DFT results

CdHgAsCl (P3m1), at 1.5 GPa | PET-OMat-S (machine-learned potential) | average volume per atom 30.2 Å^3/atom
PbSe, free-standing 2D crystal, uniaxial ΔL/L0 = -1% along the in-plane direction orthogonal to a shortest lattice vector | HSE06 | calculated band gap Eg 1.56 eV
FeNiP2Br2 (Pm, No. 6), at 6 GPa | PBEsol | longest Ni–X distance (X = first-shell neighbor) 2.428 Å | volume change -6.327 %
HfZrSe4 (P-4m2) | PBE | lowest q = 0 optical phonon frequency ν_opt (minus sign if imaginary) -47.21 cm⁻¹
Mg2Zn2SeTe3 (Fmm2, No. 42), -1.5% uniaxial strain parallel to [100] | HSE06@PBE | calculated minimum direct band gap 2.264 eV
ZrPt2SeTe5 (P3m1, No. 156) | PBE+D3(BJ) | crystallographic density Dx 8.756 g/cc | average nearest-neighbor distance 2.718 Å | cell parameter a 3.975 Å | lattice constant c 16.61 Å | average distance from the Zr site to its 6 nearest neighbors 2.827 Å
WSTe (P-3m1, No. 164) | PBE+D3(BJ) | crystallographic density Dx 9.244 g/cc | average nearest-neighbor distance 2.572 Å | cell parameter a 3.313 Å | lattice constant c 25.97 Å | average distance from the W site to its 6 nearest neighbors 2.572 Å
wurtzite CuI (P63mc, No. 186) | r²SCAN | average volume per atom 27.7 Å^3/atom [expt.: volume = 28.51 Å³/atom (diffraction)]
Zr3Co3GeSi2 (P-6) | AM05 | DOS near EF (about ±0.2 eV) 0.749 states/eV per atom
As4SeO (Pc), at 3 GPa | rev-vdW-DF2 | cell parameter a 6.102 Å | lattice constant b 10.50 Å | lattice constant c 3.738 Å | crystallographic density Dx 5.745 g/cc | average nearest-neighbor distance 2.280 Å | minimum first-shell distance around O 1.733 Å
Ti2SiGeO8 (Imm2) | r²SCAN | calculated band gap Eg 1.93 eV
ZrReS4 (P-6m2), at 2 GPa | rev-vdW-DF2 | average volume per atom 19.1 Å^3/atom
HAlO2 (Pmmn, No. 59) | PBE+D3(BJ) | lowest q = 0 optical phonon frequency ν_opt (minus sign if imaginary) -367.1 cm⁻¹ | average ε∞ 2.891 | orientationally averaged refractive index in the long-wavelength limit 1.700 [expt.: HAlO2 (boehmite, Cmcm): refractive index = 1.624 (at 589 nm, single value)]
Mg2AsTe2 (P63/mmc) | PBE | DOS near EF (about ±0.2 eV) 0.674 states/eV per atom
In4ScSbAs5N (P3m1) | PBEsol | average volume per atom 26.8 Å^3/atom
TaNbC (P3m1, No. 156), P3m1 atomic arrangement with 10% mixed pairs | PBE | DOS near EF (about ±0.4 eV) 0.388 states/eV per atom | E_rel (reference: P3m1 ordering, 40% unlike pairs) 2.193 meV/atom